First-principles data

Formula & Space group & System & observed & Method & Remark & Result \\
\hline
Ga$_{3}$Al$_{4}$P$_{4}$As$_{3}$ & R3m, rhombohedral & - & - & r²SCAN+rVV10 & - & computed largest gap near E$_{F}$ 1.524 eV; computed HOMO-LUMO gap 1.524 eV \\
weberite-type La$_{3}$NbO$_{7}$ & Pnma, orthorhombic & Y on the La site (6-fold site), on 1 of 12 sublattice sites & undoped La3NbO7 (phase not stated): band gap = 3.9 eV (powder) & RS-DDH & - & computed largest gap near E$_{F}$ 4.872 eV; computed HOMO-LUMO gap 4.872 eV \\
Mg$_{3}$Se$_{2}$Te & Cc, monoclinic & As on the Se site (site 1 of 2), on 1 of 16 sublattice sites & - & hybrid DFT (HSE06) & - & computed largest gap near E$_{F}$ 1.771 eV; computed HOMO-LUMO gap 1.029 eV; total spin moment per cell 1 μB; maximum site-projected spin moment 0.441 μB \\
thortveitite-type Lu$_{2}$Si$_{2}$O$_{7}$ & - & Ta on the Lu site, 12.5% Ta substitution & undoped Lu2Si2O7 (C2/m): optical gap = 7.15 eV (10 K, exciton peak in synchrotron VUV luminescence excitation) & DFT (r2SCAN) & - & computed largest gap near E$_{F}$ 4.027 eV; computed HOMO-LUMO gap 0.666 eV \\
BaSi$_{2}$ & P4$_{3}$32, cubic & Se on the Si site, on 1 of 32 sublattice sites & undoped BaSi2 (phase not stated): band gap = 1.3 eV (approximate value) & hybrid DFT (HSE06) & doubtful & computed largest gap near E$_{F}$ 0.341 eV; computed HOMO-LUMO gap 0.341 eV \\
Rb2OsO2F4 & C2/m & N substituting for O, 1 in 8 & - & PBE0 & - & computed largest gap near E$_{F}$ 2.874 eV; computed HOMO-LUMO gap 2.874 eV; total spin moment per cell 1 μB; maximum site-projected spin moment 0.889 μB \\
Hg$_{2}$Zn$_{3}$SeTe$_{4}$ & Cm, monoclinic & Sb on the Te site (site 3 of 4), on 1 of 12 sublattice sites & - & hybrid DFT (HSE06) & - & computed largest gap near E$_{F}$ 0.505 eV; computed HOMO-LUMO gap 0.000 eV \\
cubic Mg$_{3}$N$_{2}$ & - & Co on the Mg site, on 1 of 24 sublattice sites & undoped Mg3N2 (anti-bixbyite, Ia-3): band gap = 2.8 eV & hybrid DFT (HSE06) & - & computed largest gap near E$_{F}$ 2.385 eV; computed HOMO-LUMO gap 2.385 eV; total spin moment per cell 3 μB; maximum site-projected spin moment 2.504 μB \\
Ca$_{3}$HfZr$_{2}$N$_{6}$ & C2/m, monoclinic & S on the N site (next to 3 Ca, 2 Hf and 1 Zr), on 1 of 18 sublattice sites & - & hybrid DFT (HSE06) & - & computed largest gap near E$_{F}$ 1.420 eV; computed HOMO-LUMO gap 0.000 eV \\
HgZnS$_{2}$ & Pm, monoclinic & neutral vacancy on the S sublattice (site 4 of 6), 24 atoms per supercell & - & r²SCAN+rVV10 & - & computed largest gap near E$_{F}$ 1.281 eV; computed HOMO-LUMO gap 1.281 eV \\
Ge6STe5 & P1 & neutral Ge vacancy (site 6 of 6), 24-atom cell & - & hybrid DFT (HSE06) & - & computed largest gap near E$_{F}$ 0.694 eV; computed HOMO-LUMO gap 0.000 eV \\
Bi$_{3}$Sb$_{9}$Se$_{10}$Cl$_{2}$Te$_{6}$ & P1, triclinic & pair in the far arrangement & - & HSE06+D3(BJ) & - & computed largest gap near E$_{F}$ 0.570 eV; computed HOMO-LUMO gap 0.000 eV \\